DFT results

Compound; Space group; System; Method; Volume [Å³ per atom]; experiment
Bi2 Cl8 Hg3 S2; C2/m; -2% biaxial strain in the (001) plane; r2SCAN+D3(BJ); 26.2; unstrained Bi2 Cl8 Hg3 S2 (C2/m): volume 26.40 Å³/atom (293 K, diffraction)